Task: estimate the GFN1-xTB (tight binding) result for In6P3As2Sb (P3m1) (-0.5% equibiaxial strain in (0001)).
Answer: energy relative to the unstrained structure 0.384 meV atom⁻¹ and average in-plane normal stress (+ tensile, − compressive) -0.471 GPa

Task: estimate the PBE result for PbGe3Si2N8 (Pm) (-2.4% uniaxial strain along [010]).
Answer: mean atomic volume 12.6 Å^3/atom

Task: estimate the rev-vdW-DF2 result for VWSeTe3 (P3m1) (+1.2% equibiaxial strain in (0001)).
Answer: (0001) out-of-plane strain -0.629 %

Task: estimate the LDA result for Li3N (trilithium nitride) (P6/mmm) (remark: without LO-TO splitting).
Answer: highest-frequency Γ mode without LO–TO splitting 712 cm^-1

Q: What does LDA give for Ru2PS2Br (P2_1) (+0.75% equibiaxial strain in (001))?
A: The distance from bromine to the furthest atom in its first coordination sphere is 2.672 Å and the (001) out-of-plane strain is -0.345 %.

Task: estimate the LDA result for Ge2Sb2SeTe4 (Cm).
Answer: formation enthalpy -0.05 eV/atom

Q: What does RPBE give for stannite copper iron tin sulphide (ε_[110] = +3%, uniaxial)?
A: The net spin moment is 0.49 Bohr magnetons per atom.

Q: What does PBE give for PbAg2Si (P6_3/mmc) (remark: doubtful: it includes the strain energy of another functional's geometry)?
A: The formation enthalpy is 0.54 eV/atom.

Task: estimate the r2SCAN result for Zr2CO (Fd-3m).
Answer: DOS within ~0.4 eV of E_F 0.267 states/eV per atom

Task: estimate the vdW-DF-cx result for NbTa2PO2 (Pm).
Answer: theoretical energy band gap 0.00 eV

Q: What does MACE-MPA-0 (machine-learned potential) give for TaFe3 (Fm-3m)?
A: The formation enthalpy is -0.08 eV/atom.

Task: estimate the PBEsol result for CuMgO2 (P-6m2).
Answer: DOS within ~0.2 eV of E_F 0.460 states/eV per atom and mean carrier speed at the Fermi energy 2.905 10⁵ m/s

Task: estimate the LDA result for TaRbCs2Se8 (I-42m) (remark: without LO-TO splitting).
Answer: highest-frequency Γ mode without LO–TO splitting 292 cm^-1

Task: estimate the LAK result for AlCuNb2 (Pmmm) (+1% equibiaxial strain in (001)) (remark: doubtful).
Answer: mean carrier speed at the Fermi energy 3.688 10⁵ m/s

Task: estimate the PBE+D3(BJ) result for In3P2As (I-4m2).
Answer: mean atomic volume 26.4 Å^3/atom

Task: estimate the PET-MAD-S 1.6 (machine-learned potential) result for ordered K0.75Rb0.25F (Cmmm).
Answer: wavenumber of the lowest-lying optical phonon at the Brillouin zone centre (negative if imaginary) 79.96 cm^-1

Q: What does GFN1-xTB (tight binding) give for anatase (titanium(IV) oxide) (+1% equibiaxial strain in (001))?
A: The wavenumber of the lowest-lying optical phonon at the Brillouin zone centre (negative if imaginary) is -33.52 cm^-1.

Q: What does PBEsol give for rutile-type zirconium(IV) oxide?
A: The D_calc is 5.365 g/cm3, the average nearest-neighbor distance is 2.097 Å, the cell length a is 4.852 Å, the unit-cell parameter c is 3.240 Å and the Zr-site bond length averaged over the 6 nearest neighbours is 2.098 Å.
Measurements on ZrO2 (phase not stated) find a density of 5.9 g/cm³.

Task: estimate the r2SCAN result for MnCr2O4 (I41md).
Answer: net spin moment 0.00 Bohr magnetons per atom
In the lab, MnCr2O4 (spinel, Fd-3m) shows a saturation moment per atom of 0.166 μB.

Task: estimate the PBEsol result for ordered Ge0.2Si0.8C (I-4) (ε_[110] = -2%, uniaxial).
Answer: hole effective mass (harmonic mean over directions) 0.482 m0, energy relative to the unstrained structure 5.425 meV atom⁻¹ and applied uniaxial stress (σ > 0 for tension) -7.584 GPa

Q: What does PBEsol give for lonsdaleite (carbon)?
A: The K_0 is 450 GPa.
In experiments on C (diamond, Fd-3m), the bulk modulus is 445 GPa (single crystal).

Q: What does PET-OMat-S (machine-learned potential) give for SC16 gallium monoarsenide (Pa-3) (external pressure of 4 GPa)?
A: The wavenumber of the lowest-lying optical phonon at the Brillouin zone centre (negative if imaginary) is 61.66 cm^-1.

Q: What does PBEsol give for Fe2PtPdNi4 (Pmmm)?
A: The formation enthalpy is -0.10 eV/atom.

Task: estimate the HSE06 result for MnTe (Fm-3m) (+0.5% biaxial strain in the (111) plane) (remark: not the ground state).
Answer: largest local spin magnetic moment μ_spin 4.542 μB
In the lab, MnTe (P63/mmc) shows an ordered moment of 4.62 μB (for Mn, at 2 K, by neutron diffraction, on a single crystal).

Q: What does MACE-MPA-0 (machine-learned potential) give for Ge2SiN4 (Imma) (applied [001]–[100] shear of +1.8%)?
A: The energy relative to the unstrained structure is 2.185 meV atom⁻¹ and the shear stress is 4.080 GPa.

Q: What does PET-OMat-S (machine-learned potential) give for BaPbV2O6 (P-6m2)?
A: The wavenumber of the lowest-lying optical phonon at the Brillouin zone centre (negative if imaginary) is -123.4 cm^-1.

Q: What does HSE06@PBE give for a 2D sheet of MoTe2 (molybdenum(IV) telluride) (uniaxially strained in-plane by +3%, normal to a shortest lattice vector)?
A: The E_vac − E_CBM is 3.40 eV.

Q: What does HSE06 give for AlBNSb (P3m1)?
A: The theoretical energy band gap is 0.00 eV.

Task: estimate the LDA result for NiSi2 (nickel disilicide) (Fm-3m) (ε_[001] = +3%, uniaxial) (remark: without LO-TO splitting).
Answer: highest-frequency Γ mode without LO–TO splitting 346 cm^-1

Task: estimate the PET-OMat-S (machine-learned potential) result for a 2D sheet of ordered NbMoS2.5Se1.5 (biaxially strained in plane by +2%).
Answer: energy relative to the unstrained structure 8.727 meV atom⁻¹ and mean in-plane stress (σ_xx + σ_yy)/2 (negative in compression) 2.171 N/m

Q: What does PET-OMAD-S+D3(BJ) (machine-learned potential) give for ordered InTe0.25Se0.25S0.5 (P3m1)?
A: The mean atomic volume is 27.3 Å^3/atom.

Task: estimate the RPBE result for RhCo (P4/mmm).
Answer: mean atomic volume 12.9 Å^3/atom